We ran GGA-PBEsol on Ga substituting for Ge in Sc4Rh7Ge6 (Im-3m) (1 in 12) and found that its substitution energy is 0.39 eV. When the (100) surface of Sc2SbSe (Pnma) (10.2 Å film) is calculated with GGA-PBEsol, the electronic density of states near the Fermi level (within about 0.2 eV) is 0.637 states/eV per atom. Measurements on undoped ScNbO4 (monoclinic wolframite-type, P2/c) find a band gap of 4.8 eV (powder, UV-vis diffuse reflectance). When indium on the scandium site in monoclinic wolframite ScNbO$_4$ (substituted fraction x = 1/4) is calculated with GGA-PBEsol, the theoretical largest gap near E$_F$ is 3.470 eV and the theoretical ε(lowest unoccupied) − ε(highest occupied) is 3.470 eV. When hexagonal Ba$_5$Al$_5$P (P-6m2, hexagonal) is calculated with GGA-PBEsol, the electronic density of states near the Fermi level (within about 0.4 eV) is 0.431 states/eV per atom. We ran GGA-PBEsol on tetragonal La$_2$Ni$_4$AuSb$_3$ (P-4m2, tetragonal) and found that its theoretical energy gap is 0.00 eV. We ran PBEsol+D3(BJ) on monoclinic AuAlSeS (Cm, monoclinic) and found that its electron effective mass is 0.21 m_e. We ran HSE12s on gallium on the indium site in orthorhombic ZnInNO (Pmc2$_1$, orthorhombic) (substituted fraction x = 1/8) and found that its theoretical largest gap near E$_F$ is 1.417 eV and its theoretical ε(lowest unoccupied) − ε(highest occupied) is 1.417 eV. When the (0 0 1) face of orthorhombic PtPd$_8$Sn$_2$ (Immm, orthorhombic) (film 5.9 angstroms in thickness) is calculated with r2SCAN+SOC (remark: doubtful), the electronic density of states near the Fermi level (within about 0.2 eV) is 0.722 states/eV per atom.